Calculated properties

Compound	Symmetry	Case	experimental value	Method	Computed band gap [eV]
Na₄InBr₅	I4/m	-	-	N12	2.81
ordered CdGa₄Sb₄Te₀.₅S₀.₅	Pm	-	-	r2SCANh	0.83
ordered Ta₀.₅Nb₀.₅V₅	C2/m	-	-	HSE06	0.00
La₄Pd₂Ag₅	P2/m	-	-	vdW-DF-cx	0.00
ZrRh₅Al₄	-	(101) slab, slab thickness of about 9 Å, surface indexed in the ordered cell	-	HSE06	0.00
Hg	P6₃/mmc	(0001) surface plane, 13.3 Å thick	bulk Hg (solid): band gap = 0 eV (a metal, no gap)	HSE06	0.00
Si₃Ge₂Sn	Cm	(010) surface plane, hydrogen-terminated film, 8.0 Å thick	-	BLYP	1.24
ordered W₀.₅Mo₀.₅SSe	Pmc2₁	isolated sheet, 1 monolayer	W0.5Mo0.5SSe (alloy, P63/mmc): optical gap = 1.74 eV (nanostructure, UV-Vis absorbance)	rev-vdW-DF2	1.62